Calculated properties

We ran PBEsol on CdCl2 (cadmium chloride) (No. 122) and found that its minimum optical phonon frequency ω_min at the Γ point (imaginary modes negative) is 42.08 cm-1. We ran r2SCAN on MoPd3 (No. 166) (+4.5% [1-100]/[11-20] shear strain) and found that its mean NN distance is 2.711 Å, its shortest Pd nearest-neighbour distance is 2.711 Å and its maximum distance from Pd to its first-shell neighbors is 2.841 Å. We ran r2SCAN+D3(BJ)-ATM on CaMgZn2Al (No. 119) (-1.5% (001) biaxial strain) and found that its average volume per atom is 20 Å³ per atom. When In2Si2O7 (P21/c) is calculated with optB88-vdW (remark: doubtful: it includes the strain energy of another functional's geometry), the enthalpy of formation is -2.5 eV/atom. We ran HSE06+D3(BJ) on ordered PtS1.5Te0.5 (No. 156) (+3% (0001) biaxial strain) and found that its average volume per atom is 18 Å³ per atom. When ordered CaMg0.5Zn0.5Ga2Al (No. 21) is calculated with PET-MAD-S 1.6 (machine-learned potential), the VRH shear modulus G is 36.82 GPa, the VRH Young's modulus is 91.20 GPa, the highest Γ-point phonon frequency of the simulation cell is 315.6 cm-1, the energy of mixing ΔE_mix (reference states: CaMgGa2Al and CaZnGa2Al, both in space group I-4m2) is 4.881 meV atom⁻¹, the ν_VRH is 0.238 and the polycrystalline P-wave velocity is 5.073 km/s. We ran LDA on CsRb2TlCl4 (No. 10) (remark: doubtful) and found that its harmonic mean of the directional hole effective masses is 1.628 m₀. When PbO (lead(II) oxide) (No. 62) is calculated with r2SCAN+rVV10, the average volume per atom is 19 Å³ per atom. In the lab, PbO (P4/nmm) shows a volume of 19.68 Å³/atom (77 K, diffraction). We ran SevenNet-l3i5 (machine-learned potential) on CdCu2Zn2Se5 (R3m) (remark: without LO-TO splitting) and found that its highest optical phonon frequency at Γ is 196 cm-1. We ran HSE06 on CTi2 (No. 164) (remark: doubtful: it includes the strain energy of another functional's geometry) and found that its enthalpy of formation is -0.8 eV/atom. When ZnTiN2 (zinc titanium nitride) (No. 122) (fixed ZnHfN2 cell) is calculated with GLLB-SC, the computed band gap is 3.1 eV. We ran LDA on BaCuIn (No. 187) and found that its average volume per atom is 28 Å³ per atom. We ran PBEsol+DMFT on Fe2Zn2Ge (No. 164) and found that its largest paramagnetic-state d-shell local moment at long times is 1.378 μ_B, its max. instantaneous d moment is 2.069 μ_B and its quasiparticle mass renormalisation is 3.589. We ran BLYP on Nb4VGe (No. 38) (remark: doubtful: it includes the strain energy of another functional's geometry) and found that its energy of mixing ΔE_mix (reference states: V5Ge and Nb5Ge, both in space group Cmmm) is 27.40 meV atom⁻¹. We ran HSE06 on Pt3CuAl2 (No. 123) and found that its computed band gap is 0.0 eV. We ran PET-MAD-S 1.6 (machine-learned potential) on Ti3Nb2Au (No. 123) and found that its minimum optical phonon frequency ω_min at the Γ point (imaginary modes negative) is 83.52 cm-1. We ran PET-MAD-S 1.6 (machine-learned potential) on Nb4Al3 (P6/mmm) and found that its bulk elastic modulus is 150 GPa. When ordered VTa0.5Nb0.5C2 (No. 10) is calculated with HSE06, the average volume per atom is 10 Å³ per atom. We ran r2SCAN on ZnAlPSe (No. 160) and found that its enthalpy of formation is -0.8 eV/atom. When CaClI (No. 12) (uniaxial strain ∥ [001]: +3%) is calculated with HISS, the computed band gap is 5.8 eV. We ran PBEsol+DMFT on CsScMnCl6 (No. 149) and found that its largest paramagnetic-state d-shell local moment at long times is 4.875 μ_B and its max. instantaneous d moment is 4.887 μ_B. We ran LDA on LuAgSSe (R-3m) and found that its enthalpy of formation is -1.2 eV/atom. When NaSbSe2 (R-3m) (+0.75% biaxial strain in the (11-20) plane) is calculated with r2SCAN, the average volume per atom is 26 Å³ per atom. We ran r2SCAN on YZrGe (P4/nmm) and found that its enthalpy of formation is -0.8 eV/atom. We ran r2SCAN on ordered Mg0.5Zn0.5O (No. 31) (+0.8% (001) biaxial strain) and found that its E_strained − E_unstrained is 0.635 meV atom⁻¹ and its mean in-plane normal stress in the tension-positive convention is 1.058 GPa. We ran TM on CdAs2 (cadmium diarsenide) (No. 98) (ε = -2.25% along [110], all other strain components zero) and found that its longitudinal stress in uniaxial tension (+) or compression (−) is -1.935 GPa. When Nb2Pd (No. 69) (-0.5% (100) biaxial strain) is calculated with rev-vdW-DF2, the near-Fermi-level density of states (DOS, window half-width ≈ 0.2 eV) is 0.704 states/eV per atom, the average electron speed at the Fermi level is 5.074 10⁵ m/s, the E_strained − E_unstrained is 0.366 meV atom⁻¹ and the mean in-plane normal stress in the tension-positive convention is -0.751 GPa. When PF3 (phosphorus trifluoride) (No. 40) is calculated with r2SCAN+D3(BJ), the average volume per atom is 17 Å³ per atom. When ordered Mg0.5Zn0.5S (No. 115) is calculated with LDA, the energy per atom referenced to the R3m structure is -4.66 meV atom⁻¹. We ran LDA on MgCd5Te6 (No. 21) and found that its computed Eg (direct) is 0.695 eV. We ran vdW-DF on TiIn4N5 (I-4m2) and found that its average volume per atom is 16 Å³ per atom. We ran vdW-DF2 on Mg2Si (magnesium silicide) (No. 189) and found that its enthalpy of formation is -0.1 eV/atom. Experiment gives Mg2Si (cubic, Fm-3m) a formation enthalpy of -63.59 kJ/mol.